[GGA-PBE] Ga2PSb (space group R3m): E_f = -0.21 eV atom⁻¹
[GGA-PBE] tetragonal scheelite BiO4V (space group I41/a, #88) (remark: doubtful: it includes the strain energy of another functional's geometry): E_f = -1.90 eV atom⁻¹
[GGA-PBE] Pb2SSe (space group R-3m, #166): E_f = -0.55 eV atom⁻¹
[r2SCAN+rVV10] B2 IrAl (space group Pm-3m) (remark: doubtful: it includes the strain energy of another functional's geometry): E_f = -1.05 eV atom⁻¹; vs observed: formation enthalpy = -185 kJ/mol (give or take 0.018, by direct synthesis calorimetry)
[SevenNet-0 (machine-learned potential)] Ag2Si2Sr (space group I4/mmm, #139): E_f = -0.32 eV atom⁻¹
[GGA-PBE] RbAgC2N2 (space group R-3): E_f = -0.07 eV atom⁻¹
[LDA] Sn2PbHgSeTe3 (space group Amm2): E_f = -0.32 eV atom⁻¹
[GGA-PBE] AuCu2Ni6Sn3 (space group P-3m1, #164) (remark: doubtful: it includes the strain energy of another functional's geometry): E_f = -0.11 eV atom⁻¹
[GGA-PBE] TaN (space group P-62m) (remark: doubtful: it includes the strain energy of another functional's geometry): E_f = -1.37 eV atom⁻¹; vs observed: TaN (phase not stated): formation enthalpy = -1.26 eV/atom (298 K)
[r2SCAN+D3(BJ)] S6Sn2Ti (space group C2/m, #12): E_f = -0.86 eV atom⁻¹
[GGA-PBE] TaNbFe4Al2 (space group R-3m): E_f = -0.42 eV atom⁻¹
[PET-MAD-S 1.6 (machine-learned potential)] Mo3Ti2 (space group C2/m, #12): E_f = -0.11 eV atom⁻¹
[PBE+D3(BJ)] Ga3Al3As2P4 (space group Cm) (remark: doubtful: it includes the strain energy of another functional's geometry): E_f = -0.43 eV atom⁻¹
[GGA-PBEsol] As2CaCd2 (space group P-3m1, #164): E_f = -0.58 eV atom⁻¹
[r2SCAN+rVV10] Nb4S3Se4Te (space group Cm, #8) (remark: doubtful: it includes the strain energy of another functional's geometry): E_f = -1.00 eV atom⁻¹
[GGA-PBE] MoW3 (space group Cmmm, #65): E_f = 0.00 eV atom⁻¹
[r²SCAN] Bi2AsSbSe3Te3, sheet (remark: doubtful: it includes the strain energy of another functional's geometry): E_f = -0.17 eV atom⁻¹
[MACE-MPA-0+D3(BJ) (machine-learned potential)] SnGe2SiO8 (space group P-1): E_f = -2.10 eV atom⁻¹
[WC] AlGaInO6Sc (space group Cm, #8) (remark: doubtful: it includes the strain energy of another functional's geometry): E_f = -2.53 eV atom⁻¹
[TPSS] B1 BaSe (remark: doubtful: it includes the strain energy of another functional's geometry): E_f = -2.15 eV atom⁻¹; vs observed: formation enthalpy = -89 kcal/mol (298.15 K)
[GGA-PBEsol] full-Heusler GeLiPd2: E_f = -0.62 eV atom⁻¹
[GGA-PBE] BeGa2O4 (space group P21/m, #11): E_f = -2.05 eV atom⁻¹
[r²SCAN] Al2As2Ga3P3 (space group Cm, #8): E_f = -0.57 eV atom⁻¹
[PET-MAD-S 1.6 (machine-learned potential)] HfN8Nb4Zr3 (space group P-6m2, #187): E_f = -1.66 eV atom⁻¹